First-principles data

DFT-PBEsol predicts that LiMgAs [F-43m] has a calculated smallest direct gap of 1.652 eV.
hybrid DFT (HSE06) predicts that sodium antimony disulfide [C2/c] (constrained to the NaAsS2 lattice) has a calculated smallest direct gap of 0.790 eV. Experiment gives NaSbS2 (alloy, Fm-3m) a smallest direct gap of 2.0 eV (film, optical absorption).
DFT-PBEsol gives ordered Cd0.6Zn0.4Se0.4Te0.6 [Imm2] (biaxial ε_∥ = +2%, (010) plane) a calculated smallest direct gap of 0.416 eV.
hybrid DFT (HSE06) gives sodium hexafluoroplatinate [Fm-3m] a calculated smallest direct gap of 4.850 eV.
hybrid DFT (HSE06) predicts that hexagonal InGaO3 [P63/mmc] (+1.5% shear strain between [0001] and [11-20]) has a calculated smallest direct gap of 3.514 eV. In experiments on unstrained InGaO3 (β-Ga2O3 type, C2/m), the band gap is 3.3 eV (approximate).
rev-vdW-DF2 predicts that beryllium telluride [R-3m] has a calculated smallest direct gap of 2.685 eV. In experiments on BeTe (F-43m), the smallest direct gap is 4.1 eV (298 K).
PBE0 gives magnesium cyanamide [R-3m] (biaxial ε_∥ = -1%, (11-20) plane) a calculated smallest direct gap of 6.610 eV.
PBE0 predicts that Al2In2Sc3N7 [R-3m] (biaxial ε_∥ = -2%, (0001) plane) has a calculated smallest direct gap of 2.888 eV, an energy relative to the unstrained cell of 14.90 meV/atom and a mean in-plane stress, positive in tension of -11.48 GPa.